How well do first-principles methods describe NaNdGa4S8 (Fddd)?

Volume: calculated: r2SCAN meta-GGA 22.38 Å³/atom | expt.: 21.97 Å³/atom (diffraction)